r2SCAN gives tetragonal BaCuFSe in #129 a calculated E_g of 1.72 eV. Measurements on it find a band gap of 3.0 eV (optical measurement).
PBEsol predicts that tetragonal Ga5IrU in #123 has a calculated E_g of 0.00 eV.
GW (G0W0@r2SCAN) predicts that hexagonal scandium oxysulphide in #194 has a calculated E_g of 3.88 eV.
r2SCAN predicts that cubic BaZr63 in #229 (NSP calculation) has a calculated E_g of 0.00 eV.
HSE06 predicts that orthorhombic BaLu2O4 in #62 has a calculated E_g of 4.69 eV.
HSE06 predicts that monoclinic O3SbSm3 in #12 (remark: 4f levels left out) has a calculated E_g of 1.08 eV.
DD-r2SCANH with spin-orbit coupling gives rhombohedral ClCuO2Sr2 in #166 a calculated E_g of 5.33 eV.
HSE06 predicts that beta-arsenic(III) telluride has a calculated E_g of 0.55 eV. In experiments on As2Te3 (C2/m), the band gap is 1.0 eV (298 K).
HSE06 predicts that orthorhombic AgAs2La in #57 has a calculated E_g of 0.00 eV. In experiments on it, the band gap is 0 eV (a metal, no gap).
r2SCANh gives chalcopyrite As2BeGe a calculated E_g of 1.38 eV.
HSE06 gives monoclinic Ga3InO6 in #8 a calculated E_g of 3.35 eV. As measured, (In0.25Ga0.75)2O3 (alloy) has a band gap of 4.55 eV (PLD film).
QSGW predicts that rhombohedral GaPSZn in #160 has a calculated E_g of 3.44 eV.
PBEsol gives NiCu2 in P-3m1 a calculated E_g of 0.00 eV.
r2SCAN predicts that orthorhombic Hf2O in #58 has a calculated E_g of 0.00 eV.
DD-r2SCANH with spin-orbit coupling gives CdSiAsP in Cc a calculated E_g of 1.84 eV.
r2SCAN predicts that monoclinic ditungsten trinitride in #8 has a calculated E_g of 0.00 eV.
HSE06 predicts that rhombohedral CdIn4P4S in #160 has a calculated E_g of 1.25 eV.
HSE06 gives Cd2TeSe in I-42d a calculated E_g of 1.47 eV.
G0W0 with spin-orbit coupling gives TiW2O8 in P-3m1 a calculated E_g of 4.32 eV.
r2SCAN gives tetragonal Ge3La6N2 in #139 a calculated E_g of 0.00 eV.
r2SCAN0 predicts that tetragonal Ba16O32VZr7 in #123 has a calculated E_g of 4.55 eV.
DD-r2SCANH with spin-orbit coupling gives triclinic AlGa3O6 in #2 a calculated E_g of 6.12 eV. Experimentally, Al0.5Ga1.5O3 (alloy, monoclinic beta, C2/m) has a band gap of 5.15 eV (film, XPS energy loss onset).
HSE06 gives CsMgF3 in Pm-3m a calculated E_g of 9.09 eV.
DD-RSH-CAM with spin-orbit coupling gives Ag2InAlSe4 in I-4 a calculated E_g of 2.03 eV.
r2SCAN+rVV10 predicts that cubic Cd3MgTe4 in #215 has a calculated E_g of 1.63 eV.
HSE06 gives monoclinic Ba2O5Sc2 in #12 a calculated E_g of 5.20 eV.
HSEsol predicts that Ag16Ga8Al8TeSe31 in P1 has a calculated E_g of 1.75 eV.
HSE06 predicts that rhombohedral S3SbSc in #166 has a calculated E_g of 1.65 eV.
HSE06 predicts that tetragonal CdHg2MgTe4 in #121 has a calculated E_g of 1.11 eV.
HSE06 gives BaAlBO4 in Cm a calculated E_g of 6.06 eV.
LDA gives triclinic MgO16SrZr7 in #1 a calculated E_g of 3.70 eV.
HSE06 gives rhombohedral Bi2CaSe4 in #166 a calculated E_g of 1.31 eV.